Simulation summary

crystal  space group  case  method  remark  result  experiment
PbFe2TiO6  R3  -  SevenNet-l3i5 (machine-learned potential)  -  lowest optical phonon at the zone centre (negative if imaginary) 79.52 cm⁻¹  -
cadmium zinc tin oxide CdZnSn2O6  R3, no. 146  -0.5% biaxial strain parallel to (0001)  SevenNet-0 (machine-learned potential)  -  volume 12.7 Å³/atom  -
KGaF4  I-4m2  -  DFT-LDA  -  formation energy -2.83 eV/atom  -
Ti2Pt2S7Se  Cm  -  PET-OMat-S (machine-learned potential)  -  volume 20.0 Å³/atom  -
Al2B2N3Sb  Cm, no. 8  -  DFT (PBEsol)  -  theoretical band gap 0.00 eV  -
MnCo3PbGa3 intermetallic  R3, no. 146  -  PW91  doubtful  density of states within about 0.2 eV of the Fermi level 0.434 states/eV per atom; spin polarisation near the Fermi level -14.07 %  -
gadolinium zirconium cobalt germanide Gd2Zr2Co4Ge7  I4/mmm, no. 139  -  PBE+U  -  magnetic moment 0.97 μB/atom  -
fluorite MgF2  -  -  DFT (PBE)  -  theoretical band gap 6.18 eV  MgF2 (P42/mnm): band gap = 12.4 eV (reflectance)
MgGeO3 ilmenite  -  -  r2SCAN meta-GGA  -  electron effective mass 0.36 m_e  -
tetragonal BaFe2As2  I4/mmm  -  DFT (PBE)  doubtful  density of states within about 0.2 eV of the Fermi level 0.753 states/eV per atom; largest spin moment on one atom 1.472 μB  ordered moment = 0.87 μB (for Fe)
GeSiN2O  Cc, no. 9  ε_[010] = -2%, uniaxial  DFT (PBEsol)  -  volume 12.7 Å³/atom  -
cubic spinel CdIn2O4  -  -  HSE06@PBE  -  theoretical smallest direct gap 2.523 eV  -